Calculated properties

At the SevenNet-l3i5 (machine-learned potential) level, InBN₂ [P3m1] shows a V/N of 10.8 Å^3/atom. At the MACE-MPA-0+D3(BJ) (machine-learned potential) level, ZnSe [P63mc] (on the lattice of ZnS) (remark: without LO-TO splitting) shows a highest optical phonon frequency at Γ of 283 cm^-1. Experimentally, unstrained ZnSe (zinc blende, F-43m) has a highest zone-centre phonon of 205 cm⁻¹ (powder, 300 K, Raman scattering). At the EAM (force field) level, Al₃Ni [I4/mmm] (remark: without LO-TO splitting) shows a highest optical phonon frequency at Γ of 300 cm^-1. At the GGA-PBEsol level, ZnMnO₃ [R32] ((0001) plane strained biaxially by +1.5%) (remark: doubtful) shows a directional harmonic mean hole mass ⟨1/mh*⟩⁻¹ of 4.494 m_0. At the GGA-PBEsol level, VNb2CN2 [P-6m2] shows a formation enthalpy of -0.95 eV per atom. According to MS2, ordered Si₁.₅Ge₀.₅C [P3m1] (remark: doubtful: the average over energy may be far from the value at the Fermi level itself, and can even change the other way) has an average DOS within approximately ±0.4 eV of the Fermi level of 0.211 states/eV per atom. At the vdW-DF level, LaSbN₂I₂ [Pmm2] (at 2 GPa) (remark: doubtful) shows an average DOS within approximately ±0.2 eV of the Fermi level of 0.449 states/eV per atom. According to GGA-PBEsol, PbSrO₂ [Pma2] has a calculated min. direct gap of 1.143 eV. At the GGA-PBEsol level, SC16 AlAs shows an incompressibility of 72 GPa. As measured, AlAs (cubic, F-43m) has a bulk modulus of 78 GPa. According to GGA-PBEsol, Bi2AsTe3 [P-3m1] (remark: doubtful: the k-mesh, or the interpolation on it, may be too coarse) has an average DOS within approximately ±0.2 eV of the Fermi level of 0.722 states/eV per atom. According to SevenNet-l3i5 (machine-learned potential), AlGaS₃ [R-3] has an elastic constant C44 of 17.96 GPa. According to r²SCAN, ordered Sn₀.₅Ge₀.₅O₂ [P2/c] ((100) plane strained biaxially by -1.2%) has a strain energy of 3.354 meV per atom and a mean biaxial stress (tension positive) of -4.324 GPa. At the GGA-PBEsol level, a sheet of TaS2 shows an E_vac − EF of 6.09 eV. According to WC, In2O [Pn-3m] has a V/N of 22.0 Å^3/atom. At the PET-MAD-S 1.6 (machine-learned potential) level, ordered Sn₀.₅Ge₀.₂₅Si₀.₂₅O₂ [P2/m] ((001) plane strained biaxially by +0.75%) shows a strain energy of 1.307 meV per atom and a mean biaxial stress (tension positive) of 2.716 GPa. According to LAK, Ni₂Fe [Cmcm] (remark: doubtful: it includes the strain energy of another functional's geometry) has an energy difference ΔE with respect to the I4/mmm ordered configuration of -41.51 meV per atom.